With HSE06+D3, we obtain for HfS2 (space group Fd-3m) an atomic volume of 22.5 Å³ per atom.

With MACE-MPA-0 (machine-learned potential), we obtain for trigonal LiNbO₃ an atomic volume of 11.2 Å³ per atom. In experiments on it, the volume is 10.62 Å³/atom (300 K, diffraction).